First-principles data

cubic NiIrNbMg [F-43m] by HSE06 => calculated energy gap 0.00 eV
hexagonal GaPtZr [P6_3/mmc] by BEEF-vdW => calculated energy gap 0.00 eV
trigonal PbCd3STe3 [P3m1], on the lattice of Cd3HgSTe3 by HSE06 => calculated energy gap 1.43 eV
rhombohedral GaBAs2 [R3m], at 5 GPa by HSE06 => calculated energy gap 0.89 eV
rhombohedral In7P2As2Sb3 [R3m], +2.4% uniaxial strain along [0001] by BEEF-vdW => calculated energy gap 0.00 eV
rhombohedral HAlO2 [R3m] by HLE17 => calculated energy gap 7.22 eV
orthorhombic RuHf3N4 [Cmmm] by PBEsol+DMFT => calculated energy gap 0.00 eV
orthorhombic SrSbNO2 [Ima2] by mBJ => calculated energy gap 0.75 eV
rhombohedral NbY6O12 [R-3] by HSE06 => calculated energy gap 0.00 eV
monoclinic GaAlIn2P3As [Cm] by DD-r2SCANH => calculated energy gap 1.88 eV
orthorhombic Ni4Y2Ge2SbAs [Amm2] by PBEsol => calculated energy gap 0.00 eV
monoclinic bismuth orthotantalate (BiTaO4) [C2] by DD-r2SCANH (remark: doubtful) => calculated energy gap 3.94 eV; vs experiment: BiTaO4 (P-1): band gap = 2.77 eV (powder, UV-visible diffuse reflectance)
MoOBr2I2 [C2/m], +1.5% biaxial strain in the (001) plane, other dimensions held by HSE06 => calculated energy gap 0.00 eV
monoclinic WNbTa4 [C2/m], +1.6% biaxial strain in the (010) plane, other dimensions held by r2SCAN+D3(BJ) => calculated energy gap 0.00 eV
hexagonal dihafnium sulfide (Hf2S) [P6_3/mmc], -1.5% biaxial strain in the (0001) plane by HSE06 => calculated energy gap 0.00 eV
tetragonal Sc4YLa3Sb4 [I4mm], +3.6% shear strain between [001] and [100] by HSE06 => calculated energy gap 0.00 eV
trigonal Mo2NbSe2Te4 [P3m1] by LDA => calculated energy gap 0.00 eV
rhombohedral Al3GaSbAs3 [R3m], -1.2% uniaxial strain along [1-100] by HSE06 => calculated energy gap 0.97 eV
hexagonal Cu2AsTe [P-6m2], on the lattice of Pd2AsTe by HSE06 => calculated energy gap 0.00 eV
trigonal PdKS6Br [P312] by PBEsol => calculated energy gap 0.00 eV
hexagonal Zr4B2TeSe [P-6m2], on the lattice of Zr4C2TeSe by HISS => calculated energy gap 0.00 eV
ScGa4N5 [I-4m2], on the lattice of ScAl4N5 by vdW-DF-cx => calculated energy gap 2.13 eV
cubic GaAgIrTi [F-43m] by r2SCAN => calculated energy gap 0.00 eV
orthorhombic GaIn3P3As [Pmm2] by LDA => calculated energy gap 0.22 eV
orthorhombic digallium trisulfide (Ga2S3) [Imm2], -0.5% biaxial strain in the (001) plane by B1WC => calculated energy gap 2.54 eV; vs experiment: unstrained Ga2S3 (α, monoclinic, Cc): optical gap = 3.44 eV
monoclinic AgCu2RbTeSe [Cm] by HSE06 => calculated energy gap 2.43 eV
CsMg4PAs2 [P4/mmm], -1% biaxial strain in the (100) plane by DD-PBE0 => calculated energy gap 2.10 eV
monoclinic ScInCu2O4 [C2/m] by PBEsol => calculated energy gap 1.15 eV
1T-hafnium(IV) sulfide, +2.4% uniaxial strain along [1-100] by r2SCAN+rVV10 => calculated energy gap 1.34 eV; vs experiment: unstrained HfS2 (P-3m1): band gap = 2.0 eV (indirect)
monoclinic germanium ditelluride (GeTe2) [P2_1/c], on the lattice of SiTe2 by HSE06+D3(BJ) => calculated energy gap 0.49 eV; vs experiment: GeTe2 (cubic): optical gap = 0.7 eV (film, annealed at 200 °C, crystallised, some Te-Te bonds, Tauc plot)
orthorhombic InScLaN3 [Imm2], on the lattice of YScInN3 by mBEEF => calculated energy gap 1.22 eV
cubic ZnZr3 [Pm-3m] by WC => calculated energy gap 0.00 eV